PBEsol gives ZnCdMg4O6 (P-3m1) a calculated Eg^dir of 2.189 eV.

TASK gives ordered CuGa0.5Al0.5Te2 (I-42m) a calculated Eg^dir of 0.998 eV. In experiments on CuGa0.5Al0.5Te2 (alloy, I-42d), the band gap is 1.45 eV (nanostructure).

MACE-MPA-0 (machine-learned potential) predicts that Rh6AlHf2Sc3 (Immm) (-3.6% biaxial strain in the (010) plane, other dimensions held) has a minimum optical phonon frequency ω_min at the Γ point (imaginary modes negative) of 90.85 cm-1.

r2SCAN predicts that ordered MgS0.5Se0.25Te0.25 (Amm2) has an E_form of -1.42 eV atom⁻¹.

SevenNet-0+D3(BJ) (machine-learned potential) gives LiZrRuAs (F-43m) an E_form of -0.50 eV atom⁻¹.

SevenNet-l3i5 (machine-learned potential) gives Al3CuMo4 (P3m1) a minimum optical phonon frequency ω_min at the Γ point (imaginary modes negative) of -63.15 cm-1.

PET-OMAD-S (machine-learned potential) gives ordered Mo0.375W0.625 (I-4m2) a volume of 15.6 A^3/atom.

PBEsol gives ordered Ba0.5Sr0.5NbO3 (Fm-3m) (at 7.5 GPa) a volume of 12.8 A^3/atom.

LDA gives Ca4N2HI (R-3m) a calculated E_gap of 2.01 eV.

r²SCAN-L predicts that ZnAuZr (P6_3/mmc) has a DOS near EF (about ±0.2 eV) of 0.487 states/eV per atom.

HSE06 gives Cr3Sr2As2O2 (I-4m2) (at 12 GPa) a net magnetization of 0.33 μB/atom.

LDA gives NiRuTaW (Pmmm) (remark: doubtful: it includes the strain energy of another functional's geometry) an E_form of -0.11 eV atom⁻¹.

PBEsol predicts that Ti2Mo2Pt (I4/mmm) (remark: doubtful) has a c-axis resistivity–mean free path product of 19.41 10⁻¹⁶ Ω m².

r2SCAN predicts that PdCu4Sb (F-43m) (+2.25% shear strain between [001] and [110]) has a minimum optical phonon frequency ω_min at the Γ point (imaginary modes negative) of 37.18 cm-1.

r2SCAN gives Co2Si2Ge (P-3m1) a c-axis resistivity–mean free path product of 31.12 10⁻¹⁶ Ω m².

PBEsol predicts that Al5N3P2 (R-3m) has a volume of 10.9 A^3/atom.